crystal; space group; theory; remark; bulk modulus divided by modulus of rigidity; longitudinal wave velocity [km/s]; S-wave velocity V_S [km/s]; average elastic wave velocity v_m [km/s]; Debye temperature [K]; minimum lattice thermal conductivity κ_min [W/(m·K)]; measured
TaRuRhPt; No. 47; r²SCAN; metallic, and in good metals electrons carry most of the heat; 1.69; 5.71; 3.28; 3.65; 443; 1.1; -
pyrochlore Hg2Ni2OF6; -; r2SCAN+U; -; 3.51; 4.59; 2.09; 2.35; 300; 0.90; -
BaMn4O8; I4/m; r2SCAN+U; metallic, and in good metals electrons carry most of the heat; 2.82; 6.63; 3.25; 3.65; 488; 1.5; -
BaAg6P2; No. 123; r²SCAN; metallic, and in good metals electrons carry most of the heat; 2.64; 3.41; 1.71; 1.92; 209; 0.51; -
TiNiSi-type YbPdSb; -; r²SCAN; metallic, and in good metals electrons carry most of the heat; 2.39; 3.67; 1.90; 2.13; 226; 0.53; -
CuGaSiSe4; No. 82; r²SCAN; -; 1.67; 4.09; 2.36; 2.62; 273; 0.60; -
WMoSe3S; No. 156; r2SCAN+rVV10; -; 1.40; 3.70; 2.24; 2.47; 271; 0.62; -
tin(II) selenide; No. 11; r2SCAN+rVV10; -; 1.69; 2.99; 1.72; 1.91; 190; 0.40; "SnSe (Pnma): longitudinal speed of sound 2730 m/s (ultrasonic pulse echo), transverse speed of sound 1250 m/s, or 1.25 km/s (ultrasonic pulse echo); SnSe (orthorhombic Pnma): Debye temperature 206 K (single crystal, calorimetric, heat capacity)"